DFT results

With r2SCAN+rVV10, we obtain for K3Si2As3 (Cm, No. 8) (no spin) an E_form of -0.42 eV per atom. Calculations on Ta48MnSi15 (P1, No. 1) with r2SCAN yield an E_form of -0.41 eV per atom. With r2SCANh, we obtain for Bi3CuGe5MoO18 (P1, No. 1) an E_form of -1.56 eV per atom. Calculations on MgZn5Ga3Sb3N12 (Pc) with r2SCAN+rVV10 yield an E_form of -0.29 eV per atom. Calculations on Zn3Ga10Ge3P16 (P-43n) with r2SCAN yield an E_form of -0.44 eV per atom. With r2SCAN, we obtain for LiLaCuAl (F-43m, No. 216) an E_form of -0.26 eV per atom. Calculations on NaLi3B4C4 (P-3m1, No. 164) with HSE06+D3 yield an E_form of -0.40 eV per atom. Calculations on Cs3In(O2)3 (R32) with r2SCAN yield an E_form of -1.00 eV per atom. Calculations on Ca9In10Si12O48 (F222, No. 22) with r2SCAN yield an E_form of -2.78 eV per atom. With r2SCAN, we obtain for ytterbium (Fm-3m, No. 225) an E_form of 0.00 eV per atom. With r2SCAN, we obtain for PdCu47Ge6 (P1) an E_form of 0.01 eV per atom. Calculations on YBi2CuO4Br2 (I-4m2) with HSE06 yield an E_form of -1.71 eV per atom. With r2SCAN, we obtain for Zr3NiPt2In2Sb (Imm2, No. 44) an E_form of -0.89 eV per atom. Calculations on Ca2Nd2Mn2O9 (P321, No. 150) with HSE06 yield an E_form of -2.69 eV per atom. Calculations on Be2PoTe (I-42d, No. 122) with r2SCAN yield an E_form of -0.30 eV per atom. With r2SCAN+rVV10, we obtain for In2O3 (Pna21) an E_form of -1.82 eV per atom. As measured, In2O3 (Ia-3) has a formation enthalpy of -925.8 kJ/mol (298 K, Kubaschewski thermochemical tables). With r2SCAN+U, we obtain for Mn4Sb2O9 (P-3c1) an E_form of -1.89 eV per atom. Calculations on RaAg2GeS4 (P3121) with r2SCAN+rVV10 yield an E_form of -0.91 eV per atom. Calculations on NaSr4O4F (I4/m, No. 87) with r2SCAN yield an E_form of -2.92 eV per atom. With r2SCAN+U, we obtain for Ni3CoO4 (R-3m, No. 166) an E_form of -1.23 eV per atom. With r2SCANh, we obtain for Cd2Zn2PSe2Br (P222_1, No. 17) an E_form of -0.69 eV per atom. Calculations on KAu3Te4 (Pm-3n, No. 223) with r2SCAN yield an E_form of -0.18 eV per atom. Calculations on RuAl3Ge2 (Pbcn, No. 60) with r2SCAN yield an E_form of -0.33 eV per atom. Calculations on ScAlTe3Cl (P-3m1, No. 164) with r2SCAN+D4 yield an E_form of -1.06 eV per atom.